Calculated properties

LaRuC₂ [Cmcm, no. 63] by MACE-MPA-0 (machine-learned potential) => volume 14.5 Å³ per atom
carbon disulphide [P4₂/mnm, no. 136], at 2 gigapascals by HSE06+D3 => volume 23.4 Å³ per atom
stannite-type Cu₂ZnSiTe₄, +1.6% equibiaxial strain in (001) by HSE06 => volume 27.3 Å³ per atom
C15 NbCo₂ [Fd3̄m, no. 227] by PBEsol => volume 12.2 Å³ per atom; vs measured: volume 12.95 Å³/atom (diffraction)